Calculated properties

Task: estimate the DFT-PBEsol result for Hf3Au5 (P4/mmm).
Answer: bulk modulus 172 GPa

Task: estimate the HSE12s result for Zr substituting for Ti in TiCu2Al (Fm-3m) (1 in 8).
Answer: density of states within about 0.4 eV of the Fermi level 0.333 states/eV per atom

Q: What does rigid-ion Morse (force field) give for Mg2ZrTiO6 (P21/c)?
A: The shear modulus (Hill average) is 98.80 GPa, the Young's modulus (Hill average) is 250.4 GPa, the highest zone-centre vibration of the computed cell is 848.0 cm⁻¹, the Poisson's ratio (Hill average) is 0.267, the longitudinal speed of sound in a polycrystal is 8.448 km/s and the transverse speed of sound in a polycrystal is 4.763 km/s.

Task: estimate the optB86b-vdW result for a film with its surfaces parallel to the (110) planes of V2MoMn (approx. thickness 8 Å, Co instead of the outermost Mn) (remark: doubtful).
Answer: density of states within about 0.2 eV of the Fermi level 1.001 states/eV per atom

Q: What does DFT-PBEsol give for As substituting for Al (AsAl) (next to 1 N) in Al8C3N4 (R-3m) (1 of 24 replaced)?
A: The substitution energy is 3.88 eV.

Task: estimate the vdW-DF-cx result for a neutral N interstitial defect (N_{i}) in rock-salt HfC (Fm-3m) (54-atom host supercell, C-rich regime) (remark: doubtful: it includes the strain energy of another functional's geometry).
Answer: defect formation energy 2.91 eV

Q: What does r²SCAN+D3(BJ) give for a (11-20)-oriented Ti3VAl2N2 surface (P3m1) (film 5.9 angstroms in thickness)?
A: The surface energy is 2.75 J/m2.

Task: estimate the r²SCANh result for a neutral Ca vacancy in CaMg2S3 (Immm) (30-atom cell).
Answer: calculated gap between filled and empty levels 0.000 eV

Q: What does MACE-MPA-0 (machine-learned potential) give for a (11-20)-oriented Ba2CuZn surface (R3m) (film 4.5 angstroms in thickness)?
A: The surface energy is 0.40 J/m2.

Q: What does mBJ give for Sn2Ge3STe4 (Cm)?
A: The onset of strong absorption (10 per μm) is 1.227 eV, the reflectance at 589 nm is 56.67 %, the refractive index at 589 nm is 4.650, the extinction coefficient at 589 nm is 3.317, the refractive index at 193 nm is 1.231 and the extinction coefficient at 193 nm is 1.843.

Q: What does optB88-vdW give for a neutral O monovacancy (v_{O}) in TiVO3 (R3c) (40-atom supercell, referenced to the pure elements) (remark: doubtful: it includes the strain energy of another functional's geometry)?
A: The defect formation energy is 6.25 eV.

Q: What does DFT-PBEsol give for Bi substituting for As (BiAs) in La4Ge2As (I-42d) (1 of 4 replaced)?
A: The density of states within about 0.4 eV of the Fermi level is 0.707 states/eV per atom.

Q: What does EAM (force field) give for Ti4FeNi (Cmmm)?
A: The lowest optical phonon at the zone centre (negative if imaginary) is 68.86 cm⁻¹.

Task: estimate the SevenNet-l3i5 (machine-learned potential) result for HfZrC (P3m1).
Answer: shear modulus (Hill average) 52.37 GPa, Young's modulus (Hill average) 136.8 GPa, elastic constant C11 240.4 GPa, elastic constant C12 87.75 GPa, elastic constant C13 58.81 GPa and elastic constant C33 184.8 GPa

Q: What does DFT-HSE06 give for a film with its surfaces parallel to the (010) planes of MgZrNi2 (ca. 10 Å thick, in the ordered crystal's own setting, outermost Mg sites occupied by In)?
A: The work function is 4.05 eV.

Q: What does rVV10 give for a sheet of PbGe2Br6 (C2/m) (3 layers)?
A: The mean electron mass is 0.29 m_e.

Task: estimate the DD-RSH-CAM result for Li substituting for Bi (LiBi) (site 2 of 2) in BiTaO4 (P-1) (1 of 4 replaced).
Answer: calculated gap between filled and empty levels 2.465 eV

Task: estimate the v2-sregTM result for a (101)-oriented Zr3Pd2Al surface (P4/mmm) (film 11.7 angstroms in thickness).
Answer: density of states within about 0.2 eV of the Fermi level 0.853 states/eV per atom

Q: What does DFT-PBEsol give for HfGeS (P4/nmm)?
A: The volume is 16.9 Å³/atom.
In experiments on it, the volume is 17.25 Å³/atom (diffraction).

Q: What does SOGGA give for Li substituting for Mg (LiMg) in Sr2MgZn (Fm-3m) (1 of 8 replaced)?
A: The density of states within about 0.4 eV of the Fermi level is 0.824 states/eV per atom.

Q: What does DFT-r2SCAN give for a (001)-oriented CaAg4P2 surface (P42/mnm) (film 10.2 angstroms in thickness)?
A: The work function is 4.53 eV.

Task: estimate the WC result for Mn3PtNi4 (Cmmm) (remark: doubtful: it includes the strain energy of another functional's geometry).
Answer: energy of formation -0.08 eV/atom

Task: estimate the LDA+U result for Fe substituting for Cu (FeCu) in delafossite ScCuO2 (R-3m) (1 of 7 replaced).
Answer: net spin moment of the cell 3 μB and largest spin moment on one atom 3.178 μB

Task: estimate the DFT-r2SCAN result for Hf substituting for Ta (site 2 of 2) in TaSi2C3 (Cm) (1 in 6).
Answer: lattice constant a 12.01 Å, lattice constant b 3.187 Å, lattice constant c 7.685 Å, mean distance from the doped site to its 4 nearest neighbours 2.121 Å and change in volume per atom 0.625 %

Task: estimate the DFT-r2SCAN result for a film with its surfaces parallel to the (110) planes of Rb2MnCu2Te4 (ca. 8 Å thick, in the ordered crystal's own setting, outermost Te sites occupied by Se).
Answer: largest spin moment on one atom 3.687 μB

Q: What does DFT-PBEsol give for Sr3AlO (Pm-3m)?
A: The density of states within about 0.4 eV of the Fermi level is 0.687 states/eV per atom.

Task: estimate the r²SCAN+rVV10 result for a (11-20)-oriented ilmenite-type NiTiO3 surface (film 10.0 angstroms in thickness) (remark: not the ground state).
Answer: net moment 0.40 μB/atom

Task: estimate the DFT-PBEsol result for K4Li2AlGaP4 (I222).
Answer: mean electron mass 0.68 m_e

Q: What does DFT-r2SCAN give for Cd substituting for Zn (CdZn) in ZnIn2S2Se2 (P1) (1 of 5 replaced)?
A: The substitution energy is 0.24 eV.

Task: estimate the DFT-HSE06 result for Ir2CoPt (P4mm).
Answer: density of states within about 0.2 eV of the Fermi level 0.544 states/eV per atom, spin polarisation near the Fermi level -16.46 % and largest spin moment on one atom 2.294 μB

Task: estimate the DFT-PBEsol result for Os substituting for Ru (OsRu) in Zr2RuZn (P4/mmm) (1 of 8 replaced).
Answer: density of states within about 0.4 eV of the Fermi level 0.571 states/eV per atom

Q: What does MACE-MPA-0 (machine-learned potential) give for Ba2SrAlO (P4/mmm)?
A: The energy of formation is -1.14 eV/atom.